First-principles data

orthorhombic GaMg2NaTe4 (Pmn21, no. 31)
functional: QSGW
least direct gap by QSGW: 3.98 eV

SrLaZnSbO6 (Pc)
functional: QSGW
least direct gap by QSGW: 5.93 eV

sulvanite-type copper vanadium selenide
functional: QSGW
least direct gap by QSGW: 2.04 eV

trigonal TeSe3 (P3121, no. 152)
functional: QSGW
least direct gap by QSGW: 1.65 eV

orthorhombic beryllium aluminium oxide (Imma, no. 74)
functional: QSGW
least direct gap by QSGW: 9.68 eV
observed: BeAl2O4 (Pnma): band gap = 9.0 eV (single crystal, 300 K, estimate from VUV reflection and luminescence excitation spectra)

hexagonal WCaN2 (P63/mmc, no. 194)
functional: QSGW
least direct gap by QSGW: 1.89 eV

BiGaS3 (Pm)
functional: QSGW
least direct gap by QSGW: 3.34 eV

triclinic TiBi2TeO8 (P-1, no. 2)
functional: QSGW
least direct gap by QSGW: 4.72 eV

orthorhombic AgKRbSeCl (Cmc21, no. 36)
functional: QSGW
least direct gap by QSGW: 2.60 eV

RuTeSe (P213)
functional: QSGW
least direct gap by QSGW: 1.38 eV